First-principles data

crystal; symmetry; system; method; calculated energy gap [eV]; measured
Ni₃CuGa₃Al; R3, rhombohedral; -; r2SCAN meta-GGA; 0.00; -
ordered Ga₀.₂₅Al₀.₇₅N; I4̄2m, tetragonal; -; HSE06 hybrid DFT; 4.60; Ga0.25Al0.75N (alloy, wurtzite, P63mc): band gap 5.25 eV (film, 300 K, deep-UV photoluminescence)
SnOF₂; Pnma, orthorhombic; -; an optimally tuned hybrid with spin-orbit coupling; 5.82; -
Li₁₆BaLa₇Al₇SiO₃₂; I4̄, tetragonal; -; HSE06 hybrid DFT; 6.43; -
Ti₃MoTe₃O₂F₁₆; P1, triclinic; -; HSE06 hybrid DFT; 2.78; -
LiCu₃Si₂O₆; C2/m, monoclinic; -; HSE06 hybrid DFT; 3.27; -
ordered Cd₀.₅Zn₀.₅O; R3̄m, rhombohedral; -; HSE06 hybrid DFT; 1.53; -
Ag₂CdO(CO₃); Pmma, orthorhombic; -; HSE06 hybrid DFT; 1.83; -
Ba₂GdO₃F; P4/nmm, tetragonal; -; HSE06 hybrid DFT; 4.58; -
Ni₈Rh₄SnSb₈Te₇; P3m1, trigonal; no spin; r2SCAN meta-GGA; 0.00; -
K₂ZnZrSe₃S; Pm, monoclinic; -; r2SCAN+rVV10; 0.83; -
ZnGa₂GeP₄; I4̄2m, tetragonal; -; HSE06 hybrid DFT; 2.05; -
GaCrS₃; P31c, trigonal; -; HSE06 hybrid DFT; 2.50; -
KIn3Ga2O8; R-3m; -; r2SCAN meta-GGA; 2.11; -
Y₂Mo₄O₁₅; P2₁/c, monoclinic; -; HSE06 hybrid DFT; 4.80; optical gap 3.5 eV (roughly, from a Tauc plot for an indirect gap, at an unstated temperature, by diffuse reflectance, on a powder)
chalcopyrite BeSnAs2; I-42d; -; r2SCAN meta-GGA; 0.98; -